Compound & Symmetry & System & Theory & Result & experimental value \\
\hline
Ba3SiO & Imma & at 6 GPa & r2SCANh & computed smallest direct gap 0.395 eV & - \\
zinc-blende MgSe & - & at 0.5 gigapascals & DFT (PBEsol) & computed smallest direct gap 2.567 eV & MgSe (zincblende, F-43m) at ambient pressure: band gap 4.0 eV \\
monoclinic Nb$_{2}$O$_{5}$ & C2/m & - & DFT-LDA & computed smallest direct gap 2.683 eV & Nb2O5 (orthorhombic, Pbam): band gap 3.5 eV \\
monoclinic GeSi$_{2}$C$_{3}$ & Cm & biaxially strained by +1% in the (001) plane & HSE03 & computed smallest direct gap 2.368 eV & - \\
monoclinic ZrSnO$_{4}$ & C2/c & - & MN15 & computed smallest direct gap 7.047 eV & - \\
MgCd4Se2Te3 & R3m & - & r2SCAN meta-GGA & computed smallest direct gap 0.828 eV & - \\
triclinic NbTe$_{2}$Br$_{2}$ & P$\bar{1}$ & using the NbSe$_{2}$Br$_{2}$ cell parameters & DD-PBE0 & computed smallest direct gap 0.832 eV & - \\
Ag3SnF7 & Cm & - & AM05 & computed smallest direct gap 0.769 eV & - \\
tetragonal Cs$_{2}$CaMgAs$_{2}$ & P$\bar{4}$m2 & - & r2SCAN+D3(BJ) & computed smallest direct gap 1.746 eV & - \\
monoclinic GaAl$_{3}$P$_{3}$Sb & Cm & uniaxial strain ε = -1% along [010] & HISS & computed smallest direct gap 1.327 eV; energy relative to the unstrained cell 0.928 meV/atom; uniaxial stress, positive in tension -1.349 GPa & - \\
tetragonal SrHfN$_{2}$ & P4/nmm & using the SrTiN$_{2}$ cell parameters & ωB97X & computed smallest direct gap 6.999 eV & - \\
orthorhombic FeSb$_{2}$ & Pnnm & - & HSE06 hybrid DFT & computed smallest direct gap 1.199 eV & smallest direct gap 0.13 eV (marcasite, optical conductivity) \\
monoclinic InSe & C2/m & - & B1WC & computed smallest direct gap 2.010 eV & InSe (rhombohedral, R3m): smallest direct gap 1.35 eV \\
rhombohedral Zn$_{3}$In$_{2}$O$_{6}$ & R3m & - & PBEsol+D3 & computed smallest direct gap 0.483 eV & Zn3In2O6 (lamellar, wurtzite-type ZnO slabs interspersed with InO3 lamella, R-3m): band gap 2.6 eV \\
tetragonal Ca$_{2}$AgInSe$_{4}$ & I$\bar{4}$2m & - & DFT-LDA & computed smallest direct gap 1.321 eV & - \\
monoclinic SnGe$_{2}$Br$_{6}$ & C2/m & - & HSE06 hybrid DFT & computed smallest direct gap 2.646 eV & - \\